DFT results

TiCoSi [P-62m]
functional: SevenNet-0 (machine-learned potential)
average volume per atom: 13 Å3/atom

H$_{2}$PbCr$_{2}$As$_{2}$O$_{10}$ [C2/m]
functional: DFT-LDA
net spin moment: 0.4 μB/atom

barium zirconium titanium oxide (Ba$_{3}$ZrTi$_{2}$O$_{9}$) [Pmm2]
functional: r2SCAN meta-GGA
a-axis lattice constant: 4.077 Å
b: 12.10 Å
lattice parameter c: 4.160 Å
mass density: 6.011 g/cc
average distance from each atom to its closest neighbor: 2.124 Å
distance from zirconium to the closest atom in its first coordination shell: 2.039 Å

tin zinc oxide (SnZnO$_{2}$) [P4mm]
functional: optB88-vdW
lowest Γ-point phonon frequency excluding acoustic modes (imaginary reported as negative): 161.1 cm^-1

magnesium tin sulfide (MgSnS$_{2}$) [P4/nmm], external pressure of 6 GPa
functional: r2SCAN+rVV10
hole eff. mass (directional harmonic avg.): 0.654 mₑ

sodium chromium selenide (NaCrSe$_{2}$) [R$\bar{3}$m], under uniaxial strain of -0.75% in the [1$\bar{1}$00] direction
functional: DFT-LDA
net spin moment: 0.8 μB/atom
measured: unstrained NaCrSe2 (R-3m): saturation moment per atom = 0.75 μB (single crystal, in a saturating field, 2 K, SQUID magnetometry)

Mn3Fe3Ga2 [C2/m], +2.4% biaxial strain in the (010) plane
functional: DFT (PBEsol)
a-axis lattice constant: 8.047 Å
b: 3.483 Å
lattice parameter c: 7.560 Å
mass density: 8.396 g/cc
average distance from each atom to its closest neighbor: 2.469 Å
distance from iron to the closest atom in its first coordination shell: 2.470 Å

potassium tantalum niobium oxide (K$_{2}$TaNbO$_{6}$) [P4mm], biaxial ε$_{∥}$ = -1%, (001) plane
functional: DFT (PBE)
strain perpendicular to the (001) plane: 1.551 %

MoSSe [P$\bar{6}$m2]
functional: DFT (PBEsol)
remark: doubtful: it includes the strain energy of another functional's geometry
total energy with respect to the P3m1-ordered phase: 2.516 meV atom⁻¹

MoSn3S7Te [R3m]
functional: SevenNet-0 (machine-learned potential)
K$_{0}$: 29 GPa

InGaS2, sheet
functional: DFT (PBE)
average two-dimensional elastic modulus E$_{2D}$: 62.41 N/m

hafnium zirconium nitride (Hf$_{3}$ZrN$_{4}$) [R$\bar{3}$m], biaxial ε$_{∥}$ = +3%, (10$\bar{1}$0) plane
functional: rSCAN
electronic DOS in a window of about ±0.2 eV centered on the Fermi energy: 0.293 states/eV per atom

strontium nickel oxide (Sr$_{3}$Ni$_{10}$O$_{17}$) [C2/m]
functional: PBE+U
formation energy per atom: -1.4 eV atom⁻¹

iron tantalum selenide (FeTaSe$_{4}$) [P$\bar{6}$m2], NM calculation
functional: vdW-DF-cx
remark: doubtful: it includes the strain energy of another functional's geometry
ΔE relative to the FM-initialized calculation: 127.2 meV per Fe atom

Pb$_{2}$SeTe [R$\bar{3}$m]
functional: DFT (PBE)
lowest Γ-point phonon frequency excluding acoustic modes (imaginary reported as negative): 22.11 cm^-1

In$_{4}$PAs$_{3}$ [Amm2]
functional: B3LYP
calculated lowest direct band-gap energy E$_{dir}$: 0.859 eV